r2SCAN meta-GGA predicts that cubic IrPdCuAl (F-43m) (+0.5% strain applied along the [110] axis) (remark: without LO-TO splitting) has a highest phonon wavenumber at q = 0 (without LO–TO splitting) of 298 cm^-1. Measurements on unstrained ZnSe (F-43m) find a thermal conductivity of 18 W/(m K) (polycrystal, CVD), a thermal conductivity of 17.68 W/(m K) (295 K, photopyroelectric diffusivity and effusivity) and a thermal conductivity of 0.19 W/(cm K), or 19 W/(m K) (298 K). r2SCAN meta-GGA gives zinc-blende ZnSe (F-43m) (-1.5% strain applied along the [111] axis) an orientation-averaged phonon thermal conductivity at room temperature of 20.63 W m⁻¹ K⁻¹, a phonon thermal conductivity κph in the plane normal to c at room temperature of 20.23 W m⁻¹ K⁻¹, a lattice thermal conductivity κL along c at room temperature of 21.41 W m⁻¹ K⁻¹ and an isotopically pure lattice thermal conductivity κ_pure at room temperature, averaged over x, y and z of 21.88 W m⁻¹ K⁻¹. r2SCAN meta-GGA predicts that tetragonal Cu2IrAg (P4/mmm) has a ρ_calc of 13.16 g cm⁻³, an avg. NN distance rNN of 2.602 Å, an a-axis length of 4.390 Å, a cell parameter along the c axis of 2.796 Å and a ⟨d⟩ from the Ag site to its 12 NNs of 2.718 Å. MACE-MPA-0+D3(BJ) (machine-learned potential) gives tetragonal Y2AlGaO4S2 (I4mm) a speed of sound (shear waves, polycrystal) of 3.791 km/s and a θD from elastic constants of 511.1 K. SCAN+rVV10 predicts that rhombohedral W2CSe2 (R-3m) has a mean atomic volume of 17.0 Å^3/atom. PET-OMat-S (machine-learned potential) gives hexagonal YSeH (P63/mmc) a mean atomic volume of 16.8 Å^3/atom. HSE06 hybrid DFT gives BaAg2Sn2 (I4/mmm) (+1.5% biaxial strain in the (100) plane, other dimensions held) (remark: without LO-TO splitting) a highest phonon wavenumber at q = 0 (without LO–TO splitting) of 147 cm^-1. r2SCAN meta-GGA predicts that rock-salt ZrN (Fm-3m) has an electronic density of states near the Fermi level (within about 0.4 eV) of 0.322 states/eV per atom. PET-MAD-S 1.6 (machine-learned potential) predicts that Pb2ZnSnS4 (Pmm2) has a lowest zone-center optical phonon frequency (negative if imaginary) of -145.2 cm^-1. r2SCAN meta-GGA predicts that TiAuZn (P4mm) has an electronic density of states near the Fermi level (within about 0.2 eV) of 0.535 states/eV per atom, a spin polarization ratio near the Fermi energy of 18.11 %, a largest local spin magnetic moment μ_spin of 0.816 μ_B, an unscreened plasma energy averaged over polarisation directions of 5.021 eV, a Drude ħω_p (ab-plane component) of 5.538 eV and an ωp ∥ c of 3.781 eV. DFT (PBEsol) gives orthorhombic AuLi (Pmma) a mean atomic volume of 14.6 Å^3/atom. DFT-LDA gives ZnCuSnSiAs4 (I-4) a longitudinal sound speed in the polycrystalline material of 4.501 km/s, a speed of sound (shear waves, polycrystal) of 2.217 km/s and a θD from elastic constants of 265.0 K. r2SCAN meta-GGA predicts that tetragonal Ti2PtPd (P4/mmm) has a resistivity ρ at 300 K of 22.1 μΩ·cm. DFT (PBEsol) gives Ag2HgGeSSe3 (Cm) (+1% biaxial strain in the (001) plane) (remark: without LO-TO splitting) a highest phonon wavenumber at q = 0 (without LO–TO splitting) of 337 cm^-1. Experiment gives unstrained AgAlS2 (I-42d) a band gap of 3.13 eV (single crystal, room-temperature gap). DFT (PBEsol) predicts that trigonal AgAlS2 (P3m1) ((11-20) plane strained biaxially by -1.6%) has a calculated band-gap energy of 1.62 eV. DFT (PBEsol) predicts that FeB-type ZrGe has an electron-phonon coupling strength λ of 0.125 and an electron mean free path at room temperature of 17.77 nm. CHGNet 0.3.0 (machine-learned potential) predicts that cubic TeSnO4 (P213) has a lowest zone-center optical phonon frequency (negative if imaginary) of -116.0 cm^-1. r2SCAN meta-GGA gives trigonal BaSr2ZnSi2O8 (P-3m1) an enthalpy of formation of -3.03 eV/atom. DFT (PBEsol) gives triclinic Ba2Al3GaO8 (P1) a longitudinal sound speed in the polycrystalline material of 5.543 km/s, a speed of sound (shear waves, polycrystal) of 2.937 km/s and a θD from elastic constants of 397.0 K. MACE-MPA-0 (machine-learned potential) predicts that Ba3HfZr2O9 (P-3m1) (+3.38% shear strain between [0001] and [11-20]) has a lowest zone-center optical phonon frequency (negative if imaginary) of 79.60 cm^-1. MACE-MPA-0 (machine-learned potential) predicts that InZnRhO4 (Imma) has a mean atomic volume of 12.4 Å^3/atom. HSE06 hybrid DFT predicts that monoclinic Na2HOCl (P21/m) has a calculated band-gap energy of 5.66 eV. DFT (PBEsol) predicts that K2NaLuF6 (I4/m) has a lowest zone-center optical phonon frequency (negative if imaginary) of -47.99 cm^-1, a mean electronic dielectric constant ε∞ of 2.081, a long-wavelength refractive index n∞ averaged over polarisation directions of 1.443 and an extraordinary minus ordinary refractive index of 0.007. r2SCAN meta-GGA predicts that CaZnGa2 (Cmcm) has a resistivity ρ at 300 K of 28.9 μΩ·cm. DFT (PBEsol) predicts that tetragonal PdAu2Zn (P4mm) has a resistivity ρ at 300 K of 4.8 μΩ·cm. HSE06 hybrid DFT gives monoclinic YAl2GaN4 (Pm) a lowest zone-center optical phonon frequency (negative if imaginary) of 125.7 cm^-1. DFT (PBEsol) gives orthorhombic CsCdCuSe2 (Cmme) an enthalpy of formation of -0.65 eV/atom. HSE06 hybrid DFT predicts that rhombohedral Ba2AgCu2 (R-3m) has a calculated band-gap energy of 0.00 eV. r2SCAN meta-GGA gives tetragonal Ti4AgZn (P4/mmm) a mean atomic volume of 16.6 Å^3/atom. SevenNet-0 (machine-learned potential) predicts that rhombohedral Ca2Pd3Ga (R-3m) has an enthalpy of formation of -0.80 eV/atom. In the lab, unstrained VFeCoGe (alloy, Im-3m) shows a saturation moment per atom of 0.4481 μB (100 K, magnetization isotherm to 3 T). DFT (PBEsol) predicts that cubic VFeCoGe (F-43m) (lattice fixed to that of VFeCoSi) has a net magnetic moment μ of 0.48 μB/atom. DFT (PBEsol) predicts that cubic HfCu4Au (F-43m) (lattice fixed to that of HfNi4Au) has an electronic density of states near the Fermi level (within about 0.2 eV) of 0.523 states/eV per atom, an unscreened plasma energy averaged over polarisation directions of 4.448 eV and a product of resistivity and electron mean free path, averaged over directions of 10.25 10⁻¹⁶ Ω m².